{"compound": "K4BeP2", "space_group": "R-3m", "method": "PBEsol+D3(BJ)", "volume [Å³ per atom]": 29, "expt.": "volume = 32.36 Å³/atom (diffraction)"}
{"compound": "Ta2Se", "space_group": "P4/nmm, No. 129", "system": "+2.4% uniaxial deformation along [100], cell otherwise fixed", "method": "r2SCAN+D3(BJ)", "mean distance to the nearest neighbour [Å]": 2.727, "shortest distance from Ta to its first shell of neighbours [Å]": 2.685, "longest distance from Ta to its first shell of neighbours [Å]": 3.444}